Computed values

Fe4Ti5V in P4/mmm, tetragonal by r2SCAN meta-GGA => density 6.42 g/cc, decomposition energy (negative if stable) 12 meV per atom, cohesive energy 4.85 eV atom⁻¹, density of states at the Fermi level 0.46 per eV per atom
CsI3P in P21/c, monoclinic, (111)-oriented surface by r²SCAN+rVV10 => surface energy 0.18 J/m2
Cu3Au-type Ir3Zr, (111)-oriented surface by RPBE => CO adsorption energy (RPBE) -2.125 eV
Cu5Ga2Pd in Pbam, orthorhombic, (201)-oriented surface by r2SCAN meta-GGA => workfunction 4.80 eV
NaCl-type protactinium monocarbide by r2SCAN meta-GGA => heat of formation -0.57 eV atom⁻¹
Ru2O5 in C2/c, neutral O vacancy by r2SCAN meta-GGA => total magnetic moment change ΔM upon vacancy formation 0.00 Bohr magnetons
MgPt3 in Pm-3m by DFT (PBEsol) => heat of formation -0.57 eV atom⁻¹ [experiment: formation enthalpy = -178 kJ/mol (at 298 K, by solution calorimetry)]
27R-silicon carbide in R3m, rhombohedral, (11-20)-oriented surface by r2SCAN meta-GGA => E_vac − E_VBM 5.58 eV [experiment: SiC (phase not stated): ionisation energy = 6.46 eV (p-type; sum of electron affinity and band gap)]